formula	space group	case	functional	result	measured
Lu2InGaSe6	P-3m1, trigonal	-	PET-MAD-S 1.6 (machine-learned potential)	frequency of the lowest Γ-point optical mode (negative values denote imaginary frequencies) -28.81 cm-1	-
V5P4Br4	Cm	-	PBE	average DOS within approximately ±0.4 eV of the Fermi level 0.586 states/eV per atom	-
Pt3Cd3SnSb	Pm	+2% biaxial strain in the (100) plane	PBE	strain energy per atom 4.415 meV atom⁻¹; average in-plane stress (tensile positive) 1.775 GPa	-
Eu5Si2Bi2	Cmce, orthorhombic	-	PBE+U	enthalpy of formation -0.62 eV per atom	-
InGaZnO4	R3m	-	SevenNet-0 (machine-learned potential)	enthalpy of formation -1.68 eV per atom	-
InSc2AlO6	R3, rhombohedral	biaxially strained by +1% in the (0001) plane	HSE06	calculated lowest direct bandgap 5.316 eV	-
rhombohedral LaGaO3	-	-0.75% [0001] uniaxial strain	PBE	V/N 12.1 Å^3/atom	unstrained LaGaO3 (R-3c): volume 11.91 Å³/atom (diffraction)
Ba2YCu5S6	C2/m, monoclinic	+1.5% biaxial strain in (100), no Poisson relaxation	PBEsol	calculated lowest direct bandgap 1.132 eV	-